{"compound": "cubic tellurium", "space_group": "#221", "experiment": "Te (hexagonal-rhombohedral, metallic, P3121): density = 6.24 g/cm³", "method": "PBEsol", "lattice constant a [Å]": 3.151, "density ρ [g/cc]": 6.774, "mean nearest-neighbour (NN) spacing [Å]": 3.151}
{"compound": "SnP2O6F2", "space_group": "P-3", "method": "HSE06+BSE", "E_b^exc of the direct-exciton ground state [eV]": 1.729, "lowest optically allowed excitonic transition energy [eV]": 5.376, "n_BSE(589 nm)": 1.633}
{"compound": "orthorhombic vanadium(II) sulfide", "space_group": "#62", "experiment": "a = 5.854, b = 3.31, c = 5.825 Å (diffraction, on the paper's own axes); VS (phase not stated): density = 4.89 g/cm³ (specific gravity)", "method": "r2SCAN", "lattice constant a [Å]": 5.845, "cell parameter along the b axis [Å]": 3.209, "lattice constant c [Å]": 5.764, "density ρ [g/cc]": 5.099, "mean nearest-neighbour (NN) spacing [Å]": 2.323, "minimum distance from V to its nearest neighbors [Å]": 2.323}
{"compound": "rhombohedral SnAsS3", "space_group": "#148", "system": "using the SnPS3 cell parameters", "method": "rev-vdW-DF2", "theoretical min. direct gap [eV]": 0.650}
{"compound": "trigonal dibismuth triselenide", "space_group": "#159", "experiment": "Bi2Se3 (tetradymite type, R-3m): band gap = 0.28 eV", "method": "HSEsol", "theoretical min. direct gap [eV]": 1.226}
{"compound": "trigonal Sr3Mg2Ag2As4", "space_group": "#164", "method": "PBEsol", "second-order elastic constant C44 [GPa]": 35.07, "isotropic Poisson ratio (VRH)": 0.228, "isotropic aggregate V_P [km/s]": 4.466, "transverse acoustic velocity v_T in polycrystalline form [km/s]": 2.652, "θ_D from the mean sound velocity [K]": 301.3}
{"compound": "monoclinic Li2Ge2S3", "space_group": "#12", "method": "MS2", "formation energy per atom [eV atom⁻¹]": -0.71}
{"compound": "rhombohedral CsBiCl6", "space_group": "#166", "system": "using the CsSbCl6 cell parameters", "method": "PBEsol", "theoretical energy band gap [eV]": 0.34}
{"compound": "monoclinic Hf5PbSe8", "space_group": "#12", "system": "(100) plane strained biaxially by -2%", "method": "rVV10", "atomic volume [Å^3/atom]": 23.5}
{"compound": "PuIn2", "space_group": "Fd-3m", "method": "HSE06", "net magnetic moment μ [μB/atom]": 1.99}
{"compound": "monoclinic NbPtS2Se2", "space_group": "#6", "system": "external pressure of 2 GPa", "method": "TPSS", "density of states N(E) averaged over approximately E_F ± 0.2 eV [states/eV per atom]": 0.488}
{"compound": "trigonal Cd2Al2Se3Te2", "space_group": "#164", "system": "(0001) plane strained biaxially by +1.5%", "method": "r2SCAN0", "theoretical min. direct gap [eV]": 2.858}